Calculated properties

According to PET-OMat-S (machine-learned potential), TiPt5P [#123] has a lowest optical phonon at the zone centre (negative if imaginary) of 72.83 cm⁻¹.
At the DFT (PBEsol) level, Ga3AlNP3 [#25] shows a volume of 17.7 Å³ per atom.
According to GLLB-SC, AlBN2 [P-4m2] has a calculated band gap of 5.38 eV.
At the DFT (r2SCAN) level, WAlO4 [#12] (ε_biax = -0.5% in the (010) plane) shows a calculated band gap of 1.42 eV.
According to DFT (PBEsol), TaAl2Cu [#123] has a resistivity times mean free path, ρλ (mean over directions) of 15.30 10⁻¹⁶ Ω m², a resistivity times mean free path, ρλ (in the basal plane) of 16.41 10⁻¹⁶ Ω m², a resistivity times mean free path, ρλ (along c) of 13.48 10⁻¹⁶ Ω m², a Poisson's ratio (Hill average) of 0.247, a longitudinal speed of sound in a polycrystal of 5.721 km/s and a transverse speed of sound in a polycrystal of 3.317 km/s.
At the DFT (PBEsol) level, Ba3B2Hf3O12 [#189] (remark: doubtful: two programs disagree under PBEsol) shows a formation energy of -3.20 eV per atom.
At the hybrid DFT (HSE06) level, CdZn3Se4 [R3m] (-2.4% biaxial strain in the (11-20) plane) shows a calculated smallest direct gap of 1.888 eV, an energy relative to the unstrained cell of 9.537 meV/atom and a mean in-plane stress, positive in tension of -2.601 GPa. When CdZn3Se4 (alloy, F-43m) is measured, the band gap is 2.46 eV (film, 15 K, photoluminescence).
According to hybrid DFT (HSE06), BeAg2SnTe2Se2 [#5] has a mean distance from Se to its nearest neighbour of 2.237 Å and a mean distance from Te to its nearest neighbour of 2.454 Å.
At the DFT (r2SCAN) level, Ti3Mo2Co [P4/mmm] (remark: without LO-TO splitting) shows a highest zone-center phonon frequency of 304 cm⁻¹.
According to optB86b-vdW, Sr5Bi2O2 [P4/mmm] has a calculated band gap of 0.60 eV.
At the DFT (LDA) level, KAgTe [#187] (remark: without LO-TO splitting) shows a highest zone-center phonon frequency of 159 cm⁻¹.
According to r2SCAN+rVV10, Y2S3 [#148] has a volume of 26.2 Å³ per atom. As measured, Y2S3 (P21/m) has a volume of 23.57 Å³/atom (293 K, diffraction).
According to DFT (PBEsol), RbGaGeBr2Cl4 [C2] has a density of 3.133 g/cm³, a mean distance to the nearest neighbour of 2.537 Å, a lattice constant a of 6.805 Å, a lattice constant b of 11.34 Å, a lattice constant c of 7.288 Å and a β of the conventional cell of 93.94 °.
According to DFT (r2SCAN), Hf2Nb2Zn [#139] has a density of states within about 0.2 eV of the Fermi level of 0.965 states/eV per atom, a Drude plasma energy (mean over directions) of 5.153 eV, a Drude plasma energy (in the basal plane) of 5.845 eV, a Drude plasma energy (along c) of 3.366 eV, a resistivity times mean free path, ρλ (mean over directions) of 8.134 10⁻¹⁶ Ω m² and a resistivity times mean free path, ρλ (in the basal plane) of 6.226 10⁻¹⁶ Ω m².
At the DFT (r2SCAN) level, SrLaPt2As2 [#164] shows a resistivity times mean free path, ρλ (along c) of 1332 10⁻¹⁶ Ω m².
At the DFT (PBEsol) level, V4Ni [C2/m] (-1.5% biaxial strain in the (001) plane) shows a lowest optical phonon at the zone centre (negative if imaginary) of 136.3 cm⁻¹.
At the DFT (PBEsol) level, B2NAs [#115] (at p = 2.5 GPa) shows a lowest optical phonon at the zone centre (negative if imaginary) of 304.5 cm⁻¹.
At the SG4 level, CaIrSn3 [#107] shows a formation energy of -0.45 eV per atom.
According to hybrid DFT (HSE06), Zr4CO [#10] has a lowest optical phonon at the zone centre (negative if imaginary) of 117.8 cm⁻¹.
According to PET-MAD-S 1.6 (machine-learned potential), LaBN2 [R-3m] has a volume of 16.7 Å³ per atom. Experiment gives LaBN2 (P-1) a volume of 12.64 Å³/atom (diffraction).
At the DFT (r2SCAN) level, CaBe2N2 [#140] shows a volume of 10.5 Å³ per atom. When it is measured, the volume is 10.64 Å³/atom (diffraction).
According to GFN1-xTB (tight binding), InGa2Al3P6 [P3m1] has a volume of 22.4 Å³ per atom.
At the DFT (r2SCAN) level, ZrGeO4 [#65] (ε_biax = +1.5% in the (001) plane) shows a volume of 11.3 Å³ per atom. Experiment gives unstrained ZrGeO4 (I41/a) a volume of 10.41 Å³/atom (diffraction).
According to PET-OMat-S (machine-learned potential), HfPdGe [#216] (using the TiPdGe cell parameters) (remark: without LO-TO splitting) has a highest zone-center phonon frequency of 230 cm⁻¹.
According to DFT (PBEsol), Mg3Pt2Au [#123] (ε_biax = +0.75% in the (110) plane) has a density of states within about 0.2 eV of the Fermi level of 0.247 states/eV per atom, an energy relative to the unstrained cell of 1.015 meV/atom and a mean in-plane stress, positive in tension of 1.309 GPa.
According to DFT (PBEsol), Pd2Ni [#139] (remark: without LO-TO splitting) has a highest zone-center phonon frequency of 239 cm⁻¹.
According to LAK, V2TiMoS8 [#25] has a density of states within about 0.4 eV of the Fermi level of 0.331 states/eV per atom, a spin polarisation near the Fermi level of 22.93 % and a largest spin moment on one atom of 0.926 μB.
According to SevenNet-0 (machine-learned potential), CsRbAu2H6 [#119] has a highest zone-centre vibration of the computed cell of 1735 cm⁻¹.
According to optB88-vdW, omega-phase Ti (uniaxially strained by +0.75% along [0001]) has a volume of 16.9 Å³ per atom. Measurements on unstrained Ti (P63/mmc) find a volume of 17.66 Å³/atom (diffraction).
At the DFT (PBEsol) level, Cs2Ca2AsP [#99] shows a mean electron effective mass of 0.51 electron masses.
At the MS-B86bl level, Y3RhAl3Sn2 [#189] shows a volume of 21.9 Å³ per atom.
According to hybrid DFT (HSE06), HfPtAg [#107] has a formation energy of -0.76 eV per atom.